Computed values

DFT-HSE06 predicts that the (10-11) face of BaCa2P2 (P-3m1, no. 164) (10.8 Å thin film) has a calculated smallest direct gap of 2.315 eV. DFT-HSE06 gives the (10-11) face of Na2ThP2 (P-3m1, no. 164) (10.1 Å thin film) a calculated smallest direct gap of 1.861 eV. HISS+SOC predicts that a sheet of PbZnTe2 (P3m1) (2 layers) has a calculated smallest direct gap of 1.485 eV and a hole mass (harmonic mean over directions) of 0.575 m_e. evGW0@r²SCAN gives C2N2H5Cl (Cmc21, no. 36) a calculated smallest direct gap of 9.486 eV. MGGAC predicts that Rb3AuSn4 (Pmmn, no. 59) has a calculated smallest direct gap of 1.178 eV. DFT-HSE06 predicts that RbSrCl2Br (P4/mbm, no. 127) has a calculated smallest direct gap of 5.989 eV. r²SCAN+D3(BJ) gives RbCO2 (Pbam) a calculated smallest direct gap of 3.396 eV. HISS gives the (110) face of cubic MgO2 (3.4 Å thin film) a calculated smallest direct gap of 6.101 eV. In the lab, MgO2 (Pa-3) shows an optical gap of 4.41 eV (nanostructure, UV-Vis absorption). HSEsol gives the (010) face of Ca2AlGeAs (P21/m, no. 11) (16.9 Å thin film) a calculated smallest direct gap of 1.097 eV. WC predicts that Cs2SnHg2Te4 (C2/m) has a calculated smallest direct gap of 0.755 eV. GW (G0W0 from PBEsol) gives α-NaAlH4 a calculated smallest direct gap of 6.840 eV. HSEsol gives the (110) face of BaO6Br2 (C2/c, no. 15) (12.3 Å thin film) a calculated smallest direct gap of 5.818 eV.